Simulation summary

Li2Au3Cl6 (C2/m)
functional: PBE
remark: doubtful
unit-cell edge length c: 10.05 Å
mean distance to the closest neighbouring atom: 2.386 Å
d_min(Au–first shell): 2.355 Å
longest Au bond length in the first coordination shell: 2.480 Å

Cs2LiCoF6 (R-3m)
functional: PBEsol
magnetization M: 0.40 μB/atom

LiSbS3 (R3c)
functional: vdW-DF-cx
remark: doubtful
electron effective mass m*: 0.65 mₑ

indium monoselenide (I4/mcm), -3% strain along [001], no Poisson relaxation
functional: r2SCAN
mean distance to the closest neighbouring atom: 2.784 Å
d_min(In–first shell): 2.609 Å
longest In bond length in the first coordination shell: 3.433 Å

FePt3 (P4/mmm), 4.5 GPa
functional: PBEsol
volume change: -1.643 %

Na3GaF6 (Fm-3m), on the lattice of Na3InF6
functional: SCAN
remark: doubtful
m_h* (harmonic average over directions): 3.981 mₑ

zinc-blende gallium(III) nitride (F-43m)
functional: r²SCAN+D3(BJ)
electron effective mass m*: 0.17 mₑ
measured: electron mass = 0.15 m_e (zincblende)

CdI2-type hafnium disulphide, biaxial ε_∥ = +3%, (0001) plane
functional: PBE+D3(BJ)
mean atomic volume: 22.5 Å³/atom

InGaSe2 (I222), +1.5% equibiaxial strain in (001), other strain components zero
functional: PET-OMAD-S (machine-learned potential)
E(ε) − E(0): 2.695 meV per atom
average in-plane normal stress (+ tensile, − compressive): 1.135 GPa

lithium barium fluoride (Pm-3m)
functional: PBE
calculated VBM–CBM gap: 6.67 eV
measured: optical gap = 10.08 eV (single crystal, VUV absorption edge)

Pt3PdGeSi3 (Pm)
functional: LDA
DOS near E_F (about ±0.2 eV): 0.236 states/eV per atom

CsLuS2O8 (C2/m)
functional: r2SCAN
calculated VBM–CBM gap: 6.22 eV